Simulation summary

According to PBEsol, KInO2 (P6_3/mmc, No. 194) has a volume of 14 Å³/atom.

At the HSE06 level, Ta2Zr (C2/m, No. 12) shows a volume of 20 Å³/atom.

According to HSE06, InZn2 (C2/m, No. 12) has a volume of 19 Å³/atom.

At the PBEsol level, Ta3In (P6_3/mmc, No. 194) shows a volume of 18 Å³/atom.

According to optB86b-vdW, SrTa2S6 (P-31m, No. 162) has a volume of 24 Å³/atom.

According to r2SCAN, GaAlN2 (P-4m2, No. 115) (+0.8% biaxial strain in the (001) plane) has a volume of 11 Å³/atom.

At the PET-OMAD-S (machine-learned potential) level, Nb2Ga (P-62m) shows a volume of 17 Å³/atom.

According to r2SCAN+rVV10, TiZr4S3Se7 (P3m1, No. 156) has a volume of 24 Å³/atom.

Experiment gives CuInS2 (I-42d) a volume of 21.04 Å³/atom (diffraction). According to SOGGA, roquesite (CuInS2) has a volume of 21 Å³/atom.

At the PBEsol level, Li2HgGeS2Se2 (C2, No. 5) shows a volume of 22 Å³/atom.

At the optB88-vdW level, ScPtAgIn (F-43m, No. 216) shows a volume of 19 Å³/atom.

According to PBEsol, Rh2PtIn (P4/mmm, No. 123) has a volume of 15 Å³/atom.